Task: estimate the DFT-PBEsol result for tetragonal WRu3Al2 [P4/mmm] ((100) plane strained biaxially by -1%).
Answer: volume 13.5 Å³ per atom

Q: What does DFT (LDA) give for orthorhombic SrMgAgAl2 [Imm2]?
A: The density of states within about 0.2 eV of the Fermi level is 0.517 states/eV per atom.

In experiments on unstrained MgAl2O4 (Fd-3m), a = 8.207 Å (diffraction). In experiments on unstrained MgAl2O4 (spinel, Fd-3m), the density is 3.58 g/cm³ (transparent ceramic).
Q: What does DFT-r2SCAN give for magnesium aluminate spinel ((111) plane strained biaxially by -0.8%)?
A: The lattice constant a is 8.046 Å, the density is 3.629 g/cm³, the mean distance to the nearest neighbour is 1.911 Å, the shortest distance from Mg to its first shell of neighbours is 1.927 Å, the longest distance from Mg to its first shell of neighbours is 1.936 Å and the strain normal to the (111) plane is 0.398 %.

Task: estimate the DFT-PBEsol result for SnSi7 [Cm] (-0.8% biaxial strain in the (001) plane).
Answer: energy relative to the unstrained cell 1.461 meV/atom and mean in-plane stress, positive in tension -1.368 GPa

Task: estimate the DFT-PBEsol result for K2AuCuSe2 [C2/m].
Answer: bulk modulus 18 GPa

Q: What does MS2 give for Sn7C [Pmm2]?
A: The density of states within about 0.2 eV of the Fermi level is 0.183 states/eV per atom.

In experiments on Ge0.8Si0.2 (alloy, Fd-3m), the band gap is 0.86 eV (single crystal).
Q: What does DFT-HSE06 give for Ge4Si [R3m]?
A: The calculated band gap is 0.96 eV.

Task: estimate the DFT-r2SCAN result for rhombohedral copper aluminum ditelluride [R3m] (+4.5% [1-100] uniaxial strain).
Answer: mean transverse strain -1.289 %